DFT results

Compound	Space group	Case	experiment	Theory	Remark	Calculated smallest direct gap [eV]
Ga4Te3S	P3m1	(0001) in-plane biaxial strain of -3%	-	PBE0@PBE	-	1.876
W2Mo2STe7	Pm	+2% uniaxial deformation along [100]	-	HSE06@PBE	-	1.206
Al8P3As5	P2	with the lattice vectors of Ga8P3As5	-	LAK	-	2.171
beta-K2SO4-type Ba2SiO4	-	-	-	PBE	-	4.980
wurtzite MgTe	P63mc	+3% biaxial strain in the (10-10) plane	unstrained MgTe (β, wurtzite, P63mc): band gap = 3.49 eV (direct)	HSE06@PBE	-	2.791
KAgF2	P-3m1	-	-	LDA	-	1.800
LiCa4GaAs4	Cm	+1.6% uniaxial deformation along [001]	-	HSE06@PBE	-	0.814
wurtzite AlP	-	+1% uniaxial deformation along [1-100]	unstrained AlP (zincblende, F-43m): smallest direct gap = 3.62 eV (298 K)	PBE	-	2.252
SnSSe	-	sheet	-	WC+SOC	-	0.892
BaAl2ZrO6	P4/mmm	-	-	SCAN	-	2.505
rhombohedral perovskite CsGeBr3	-	-	-	GW (G₀W₀@PBEsol)	-	1.075
MoSSe	P-6m2	+3% uniaxial strain along [11-20]	-	GFN1-xTB (tight binding)	doubtful: it relaxed to a cell whose proportions differ from the given one's by over 8%	0.471
CoSbS	P213	-2.4% biaxial strain in the (001) plane, other dimensions held	unstrained CoSbS (Pbca): band gap = 0.69 eV (polycrystal, Arrhenius slope of the intrinsic resistivity above 700 K)	PBE0	-	2.228
CdSnGe2O7	C2	-	-	LDA	-	1.889
TiSiO4	F-43m	on the lattice of GeSiO4	-	PBEsol	-	4.911
CaSrO4	I422	+1.5% uniaxial strain along [001]	-	HSE06@PBE	-	5.042